Calculated properties

Task: estimate the r2SCANh result for Ag$_2$CdS$_4$Si in I$\bar{4}$2m, No. 121.
Answer: V/N 22 Å^3/atom

Q: What does HSE06 give for B1 Cu2 In1 S4 in #82?
A: The V/N is 18 Å^3/atom.

Task: estimate the r²SCAN result for PoTi in P6$_3$/mmc, No. 194.
Answer: V/N 26 Å^3/atom
In the lab, it shows a volume of 22.66 Å³/atom (diffraction).

Q: What does r²SCAN give for Al$_4$CaCu in Cmcm, No. 63?
A: The V/N is 18 Å^3/atom.